Simulation summary

Crystal; Symmetry; Method; Bulk modulus [GPa]; lab value
Li₂MgSnSe₄; Pmn2₁, No. 31; r2SCAN+rVV10; 35; -
BaCdO₂; P3₁21, No. 152; DFT (r2SCAN); 75; -
Li₃Al₂O₄; P3̄m1, No. 164; DFT (r2SCAN); 107; -
Cu2HgSnSe3S; Cm; DFT (r2SCAN); 62; -
Cs₄Tl₂PbHg₈CdS₁₆; F222, No. 22; DFT (r2SCAN); 16; -
Pt₆Sn₅; C2/c, No. 15; DFT (r2SCAN); 150; -
W₃Te₃Se₂S; Pnnm, No. 58; r2SCAN+rVV10; 45; -
bismuth trioxide; R3, No. 146; DFT (r2SCAN); 47; Bi2O3 (alpha, monoclinic, P21/c): bulk modulus 85.4 GPa (powder, 300 K, high-pressure synchrotron XRD)
ZrTiWN₄; P2/m, No. 10; DFT (r2SCAN); 222; -
Ac₆AsS₅; P4/mmm, No. 123; DFT (r2SCAN); 75; -
Mg₆Rh₅Au; Cmmm, No. 65; DFT (r2SCAN); 123; -
La₁₇ScZn₁₇GeSi₁₈; Pm, No. 6; DFT (r2SCAN); 82; -
Cu₂B₂O₅; P1̄, No. 2; r2SCAN+U+rVV10; 111; -
dysprosium orthogallate; P6₃cm, No. 185; DFT (r2SCAN); 178; -
Pd9Te4; P21/c; DFT (r2SCAN); 108; -
InAl4Sb4As; R3m; r2SCAN+rVV10; 58; -
Pt₂GaGeSe₈; C2/m, No. 12; r2SCAN+D4; 51; -
BiAs3O6; P-1; r2SCAN+rVV10; 28; -
Mn₂FeN₃; C2/c, No. 15; DFT (r2SCAN); 182; -
Mn2Fe2BAs2; I4/m; DFT (r2SCAN); 119; -
ordered In₀.₅Al₁.₅O₃; R3, No. 146; DFT (r2SCAN); 226; -
Sr₃Al₂F₁₂; Ia3̄d, No. 230; DFT (r2SCAN); 54; -
Ru₄Ta₃O₁₄; P4₂/mnm, No. 136; DFT (r2SCAN); 257; -
Ac₂TeS₂; P3̄m1, No. 164; r2SCAN+rVV10; 55; -